First-principles data

## EuS (space group Fm-3m), (001) surface, 11.4 Å film
DFT-PBEsol results
net magnetic moment μ: 3.47 μ_B/atom

## HfPtSSe$_{3}$ (space group Cm), 2D sheet, 4 monolayers
DFT (LDA) results
remark: doubtful: the gap is so narrow that the bands may be inverted
average electron effective mass: 0.42 m_e

## monoclinic indium monoselenide (space group C2/m), 2D sheet, 2 monolayers
PBE+D3(BJ) results
electron affinity χ: 4.00 eV
lab value: InSe (layered, R3m): electron affinity 4.45 eV (few layers)

## Al$_{2}$B$_{3}$N$_{5}$ (space group C2)
DFT-PBEsol results
mean atomic volume: 7.5 Å3/atom

## HfScW$_{2}$VMo (space group Cm)
DFT (r2SCAN) results
average nearest-neighbor distance around Mo (CN = 6): 2.647 angstrom
average nearest-neighbor distance around V (CN = 6): 2.651 angstrom

## C54 titanium disilicide (space group Fddd), (001)-oriented surface, thickness t = 8.5 Å
DFT-PBEsol results
average nearest-neighbor distance ⟨d$_{NN}$⟩: 2.510 angstrom
film thickness measured between the outermost atomic centers: 6.412 angstrom
shortest interatomic distance: 2.487 angstrom

## Pt$_{2}$Pd$_{3}$, (100) slab, ~8 Å thick ({211} of the parent cubic lattice), outermost Pd replaced by Ru
DFT-PBEsol results
work function Φ: 5.09 eV

## antifluorite magnesium germanide (space group Fm$\bar{3}$m), As-on-Ge substitution, substituted fraction x = 1/8
DFT-PBEsol results
substitution energy E$_{sub}$: -0.47 eV

## monoclinic ZrO2 (space group P21/c)
WC results
theoretical max. energy gap near E$_{F}$: 3.583 eV
theoretical HOMO-LUMO gap: 3.583 eV
lab value: band gap 5.5 eV

## La$_{2}$Al$_{2}$I (space group P6$_{3}$/mmc), neutral La-on-Al antisite defect, supercell size: 30 atoms, reference: pure elements
SevenNet-l3i5 (machine-learned potential) results
energy of formation: 2.08 eV

## aluminum monoselenide (space group C2/m), 2D sheet, 3 monolayers
rev-vdW-DF2 results
ionization potential (IP): 5.15 eV

## NbRu$_{3}$Al$_{2}$ (space group Cmmm), (010)-oriented surface, thickness t = 12.7 Å
PET-OMat-S (machine-learned potential) results
surface energy per unit area: 2.10 J/m2

## RuRh (space group R-3m), (11-20) surface, 8.0 Å film
PET-OMAD-S (machine-learned potential) results
surface energy per unit area: 2.87 J/m2

## Ga$_{3}$PAs$_{2}$ (space group P6$_{3}$mc), (10$\bar{1}$0)-oriented surface, thickness t = 6.8 Å
DFT-PBE results
remark: doubtful: it includes the strain energy of another functional's geometry
surface energy per unit area: 0.50 J/m2

## ordered GeSn$_{1.5}$Si$_{0.5}$N$_{4}$ (space group Pm)
HSE06@PBE results
theoretical energy gap: 2.30 eV

## 1T-palladium ditelluride, (10$\bar{1}$0)-oriented surface, thickness t = 17.7 Å
DFT-PBE results
work function Φ: 4.73 eV

## CoFe (space group Cmmm)
DFT-PBE results
net magnetic moment μ: 2.22 μ_B/atom
lab value: CoFe (ordered CsCl type, Pm-3m): saturation moment per atom 2.5 μB (298 K, atomically ordered, approximate value)

## barium monosilicide (space group Cmcm), (100)-oriented surface, thickness t = 9.9 Å
r2SCAN+SOC results
remark: doubtful: it includes the strain energy of another functional's geometry
surface energy per unit area: 0.85 J/m2

## MgCo$_{6}$Si$_{5}$Ge (space group P$\bar{6}$m2)
DFT-PBEsol results
density of electronic states g(E) within roughly 0.4 eV on either side of the Fermi level: 0.485 states/eV per atom

## Ge3SSeTe (11-20) (space group P3m1), 7.9 Å film
hybrid DFT (HSE06) results
remark: doubtful: the cells may differ in a second way, such as a distortion that only some of them made, so their differences needn't come from the stated change
theoretical direct band gap: 1.221 eV

## monoclinic Bi$_{2}$Pd
DFT (r2SCAN) results
length of lattice vector a: 12.87 angstrom
unit cell dimension b: 4.306 angstrom
cell length c: 5.711 angstrom
conventional unit cell angle β: 103.2 °
lab value: a = 12.75, b = 4.29, c = 5.67 Å (single crystal, single-crystal X-ray films, on the paper's own axes)

## defect chalcopyrite zinc aluminum selenide
DFT-PBE results
static dielectric constant κ: 9.2

## Y$_{2}$Ni$_{2}$SiTe (space group R3m), Hf-on-Y substitution (site 1 of 2), substituted fraction x = 1/8
DFT-PBEsol results
remark: doubtful: it includes the strain energy of another functional's geometry
substitution energy E$_{sub}$: 0.59 eV

## ordered Hf$_{0.5}$Zr$_{0.5}$NiSn (space group R3m), (11$\bar{2}$0)-oriented surface, thickness t = 6.5 Å
DFT-PBE results
average nearest-neighbor distance ⟨d$_{NN}$⟩: 2.592 angstrom
film thickness measured between the outermost atomic centers: 4.652 angstrom
shortest interatomic distance: 2.535 angstrom